Ti8Ru3Pd in P4/mmm was studied in DFT-PBEsol, where its a-axis length equals 3.055 Å, its c-axis lattice parameter equals 19.22 Å, its density equals 7.337 g/cm3 and its mean nearest-neighbour (NN) spacing equals 2.648 Å.

Experimentally, C6H12N2PdS4 (P-1) has a = 6.482, b = 7.034, c = 7.68 Å (295 K, X-ray diffraction, on the paper's own axes). Within HSE06+D3, C6H12N2PdS4 in P-1 (at 3 GPa) is found to have an a-axis length of 6.055 Å, a cell parameter along the b axis of 6.803 Å, a c-axis lattice parameter of 7.108 Å, a density of 2.377 g/cm3, a mean nearest-neighbour (NN) spacing of 1.271 Å and a shortest Pd–neighbor distance in the first coordination shell of 2.295 Å.

As measured, C9H9ClO3 (P21) has a = 6.377, b = 6.972, c = 10.514 Å (122 K, on the paper's own axes). Within r²SCAN+D3(BJ), C9H9ClO3 in P21 (pressure: 1.5 GPa) is found to have an a-axis length of 5.949 Å, a cell parameter along the b axis of 6.632 Å, a density of 1.681 g/cm3, a mean nearest-neighbour (NN) spacing of 1.159 Å, a shortest H–neighbor distance in the first coordination shell of 1.014 Å and a longest H bond length in the first coordination shell of 1.090 Å.

Within DFT-PBEsol, Cu2MnSbS4 in Fmm2 (parallel magnetic moments) is found to have an a-axis length of 7.748 Å, a cell parameter along the b axis of 7.748 Å, a c-axis lattice parameter of 10.59 Å, a density of 4.516 g/cm3 and a mean nearest-neighbour (NN) spacing of 2.315 Å.

In experiments on C26H12Br4GaS14 (P21/m), a = 7.073, b = 35.602, c = 7.661 Å (single crystal, 298.1 K, single-crystal X-ray diffraction, on the paper's own axes). C26H12Br4GaS14 in P21/m was studied in r²SCAN+D3(BJ), where its a-axis length equals 7.008 Å, its cell parameter along the b axis equals 35.23 Å, its c-axis lattice parameter equals 7.615 Å, its density equals 2.138 g/cm3, its mean nearest-neighbour (NN) spacing equals 1.424 Å and its conventional unit-cell parameter β equals 106.2 °.

ScAgCr2O8 in I-4m2 (pressure: 8 GPa) was studied in DFT-HSE06, where its a-axis length equals 6.852 Å, its c-axis lattice parameter equals 5.990 Å, its density equals 4.544 g/cm3, its mean nearest-neighbour (NN) spacing equals 1.722 Å, its shortest Cr–neighbor distance in the first coordination shell equals 1.627 Å and its longest Cr bond length in the first coordination shell equals 1.628 Å.

Experiment gives TcF6 (cubic, Im-3m) at ambient pressure a density of 3 g/cm³ (298 K). technetium hexafluoride in R-3 (pressure: 1 GPa) was studied in r²SCAN+D3(BJ), where its a-axis length equals 4.816 Å, its c-axis lattice parameter equals 13.26 Å, its density equals 3.963 g/cm3, its mean nearest-neighbour (NN) spacing equals 1.824 Å, its shortest Tc–neighbor distance in the first coordination shell equals 1.824 Å and its longest Tc bond length in the first coordination shell equals 1.824 Å.

Measurements on UBC (Cmcm) find a = 3.59, b = 11.978, c = 3.347 Å (X-ray diffraction, on the paper's own axes). Within DFT-r2SCAN, uranium borocarbide in Cmcm is found to have an a-axis length of 3.619 Å, a cell parameter along the b axis of 11.91 Å, a c-axis lattice parameter of 3.291 Å, a density of 12.21 g/cm3, a mean nearest-neighbour (NN) spacing of 1.828 Å and a shortest B–neighbor distance in the first coordination shell of 1.575 Å.